Computed values

According to HSE06, Mg3BN3 (P4/mmm) has a theoretical energy band gap of 1.26 eV.

At the r2SCANh level, Bi2S3 (bismuth(III) sulfide) (No. 164) shows an average volume per atom of 27.4 Å³ per atom. In the lab, Bi2S3 (Pnma) shows a volume of 25.36 Å³/atom (diffraction).

At the PBE level, CoSnO3 (cobalt metastannate) (No. 148) shows a mass per unit volume of 6.40 g/cm³, an E_compound − E_competing phases of 173 meV atom⁻¹, a cohesive energy Ec of 4.66 eV/atom and a D(EF) of 0.04 per eV per atom.

At the DD-r2SCANH with spin-orbit coupling level, TiRb2Sb2S6 (No. 147) shows a theoretical energy band gap of 1.84 eV.

At the HSE06 level, VTiF6 (No. 149) shows a theoretical energy band gap of 1.77 eV.

At the r2SCAN level, Th2Si (No. 140) shows an average volume per atom of 27.3 Å³ per atom.

At the r2SCAN+U level, CoLiP3O9 (No. 4) (element: Li) shows an average Li binding energy of 5.61 eV/atom, an average voltage for complete lithium deintercalation of 5.61 V, a ΔV/V0 on Li insertion (V0 = volume of the Li-free host) of 1.1 %, an energy of the fully Li-extracted structure relative to competing phases of 56 meV atom⁻¹ and a voltage averaged over the extraction of all lithium of 5.61 V.

According to r2SCAN, Sn2Co3Zr2 (No. 115) has an average volume per atom of 17.0 Å³ per atom.